Simulation summary

Within DFT-PBE, a (010)-oriented surface of palladium diselenide (PdSe2) (Pa-3) (9.4 Å thick film) is found to have a work function of 4.65 eV. Measurements on PdSe2 (puckered pentagonal layered, Pbca) find a work function of 4.88 eV (film, 20 layers, Kelvin probe force microscopy). Bi2Li9Sb (Immm) was studied in DFT-PBEsol (remark: doubtful), where its mean electron mass equals 0.36 electron masses.